Simulation summary

1. 4H-germanium: r²SCAN bulk modulus 74 GPa [observed: Ge (4-coordinated, Fd-3m): bulk modulus = 75 GPa]
2. V2W3N5 (P-6m2): PET-MAD-S 1.6 (machine-learned potential) elastic constant C44 135.9 GPa
3. vacancy-ordered double perovskite caesium hexachloroplumbate(IV), under 6 GPa pressure: GGA-PBE calculated band gap 0.82 eV
4. protoenstatite (magnesium metasilicate), (001)-plane biaxial strain: -1.2%: LDA longest distance from Si to its first shell of neighbours 1.668 Å, strain normal to the (001) plane 0.780 %
5. HfMo2C2Si (P3m1): MACE-MPA-0 (machine-learned potential) shear modulus (Hill average) 84.03 GPa, Young's modulus (Hill average) 220.4 GPa, elastic constant C11 329.6 GPa, elastic constant C12 144.8 GPa, elastic constant C13 140.3 GPa, elastic constant C33 257.2 GPa
6. I-gold monobromide, ε_biax = +3% in the (001) plane, all other strains zero: optB88-vdW hole mass (harmonic mean over directions) 0.591 m_e, energy relative to the unstrained cell 5.270 meV/atom, mean in-plane stress, positive in tension 0.888 GPa
7. tantalum monophosphide (I41md): PET-OMat-S (machine-learned potential) volume 15.9 Å³ per atom
8. ordered In0.5Ga0.5Se, 2D form: GGA-PBE mean in-plane Young's modulus of the sheet 54.39 N/m
9. GeSi2O6 (C2), uniaxially strained by +1.5% along [010]: GGA-PBEsol calculated smallest direct gap 4.706 eV
10. WMoCSi (P3m1), +1% biaxial strain in the (0001) plane: GGA-PBE volume 12.8 Å³ per atom
11. CaLa2SnO6 (P21/c): MACE-MPA-0 (machine-learned potential) energy of formation -3.03 eV per atom
12. ordered In0.5Al0.5P (P-4m2), uniaxially strained by -2% along [001]: GGA-PBEsol mean transverse strain 0.707 %
13. Sn2HfTiO6 (Amm2), uniaxially strained by +2.4% along [001]: GGA-PBEsol longest distance from O to its first shell of neighbours 2.201 Å, mean transverse strain -0.485 %
14. PtNiGeSi (P21/m): GGA-PBEsol lattice constant a 5.308 Å, lattice constant b 3.543 Å, lattice constant c 5.992 Å, density 10.45 g/cm³, mean distance to the nearest neighbour 2.361 Å, β of the conventional cell 90.12 °
15. scandium orthoaluminate (R3c), (0001)-plane biaxial strain: +1%: MACE-MPA-0 (machine-learned potential) volume 10.1 Å³ per atom [observed: unstrained ScAlO3 (Pnma): volume = 9.30 Å³/atom (293 K, diffraction)]
16. NiCu6Al (R-3m): EAM (force field) elastic constant C11 205.6 GPa, elastic constant C12 102.8 GPa, elastic constant C13 76.76 GPa, elastic constant C33 230.3 GPa, elastic constant C44 24.69 GPa
17. TiSiTaC3 (C2221): PET-OMAD-S (machine-learned potential) volume 12.4 Å³ per atom
18. CuPt-ordered InAs0.5Sb0.5 (R3m): GGA-PBE volume 33.5 Å³ per atom
19. ordered Hf0.5Ti0.5O2 (I-4m2), (001)-plane biaxial strain: -1.6%: revPBE energy relative to the unstrained cell 5.662 meV/atom, mean in-plane stress, positive in tension -4.115 GPa
20. Ni3Cu5 (P2/m), (010)-plane biaxial strain: +0.75%: revPBE volume 11.9 Å³ per atom
21. manganese gallium sulfide, 2D form: PBE+rVV10L (remark: doubtful) work function 5.71 eV
22. SrSc2ZrO6 (R32): MACE-MPA-0 (machine-learned potential) (remark: without LO-TO splitting) top optical phonon 705 cm⁻¹
23. NiPt2 (Fm-3m): GGA-PBEsol density of states within about 0.2 eV of the Fermi level 1.364 states/eV per atom, mean Fermi velocity 2.225 10⁵ m/s, spin polarisation near the Fermi level -31.81 %, largest spin moment on one atom 0.817 μB
24. Ag3CuIn4 (Pmm2), (001)-plane biaxial strain: +1.5%: r²SCAN volume 20.4 Å³ per atom
25. Li2MgMn3O8 (R-3m), (0001)-plane biaxial strain: -2.4%: GGA-PBE lattice constant a 5.636 Å, lattice constant c 14.85 Å, density 4.035 g/cm³, mean distance to the nearest neighbour 1.908 Å, shortest distance from Mg to its first shell of neighbours 2.057 Å, longest distance from Mg to its first shell of neighbours 2.057 Å
26. Fe7Co (P2/m): GGA-PBEsol (remark: doubtful: it includes the strain energy of another functional's geometry) energy of formation 0.00 eV per atom
27. Ba2TeO5 (C2/c): GGA-PBEsol calculated smallest direct gap 2.450 eV
28. InB5N5P (P3m1): r²SCAN+D3(BJ) volume 10.6 Å³ per atom
29. Mg2GeSiO6 (R3), -1.2% biaxial strain in the (0001) plane: r²SCAN+D3(BJ) hole mass (harmonic mean over directions) 1.849 m_e
30. WTeSe, 2D form, in-plane strain: +0.75%, biaxial: GGA-PBEsol ionization potential 4.89 eV
31. Ti2ZrMoSi4 (Pm): MACE-MPA-0 (machine-learned potential) shear modulus (Hill average) 87.93 GPa, Young's modulus (Hill average) 222.1 GPa
32. HfSnS4 (P-3m1), under 0.5 GPa pressure: PBE+D3(BJ) lowest optical phonon at the zone centre (negative if imaginary) 27.17 cm⁻¹, mean electronic relative permittivity 8.458, long-wavelength refractive index (mean over directions) 2.908